DFT results

DFT-PBEsol run on rock-salt PbTe [#225] (remark: doubtful) finished: one-third of the trace of the high-frequency dielectric tensor = 30.36, long-wavelength refractive index n_∞ averaged over polarisation directions = 5.510 [expt.: electronic permittivity 32.8, refractive index 5.73 (long-wavelength limit, n infinity)]
DFT (LDA) run on TaTiSi₂ [#65], -0.8% biaxial strain in the (010) plane finished: V/N = 14.4 A^3/atom
DFT-PBE run on ordered Ta₀.₅Nb₀.₅P [#25], +2% uniaxial strain along [010], other dimensions held (remark: doubtful) finished: density of states within about 0.2 eV of the Fermi energy = 0.106 states/eV per atom
DFT-PBEsol run on LaSb₅O₁₂ [#166], +2.4% biaxial strain in the (0001) plane finished: V/N = 14.6 A^3/atom [expt.: unstrained LaSb5O12 (R-3m): volume 13.96 Å³/atom (293 K, diffraction)]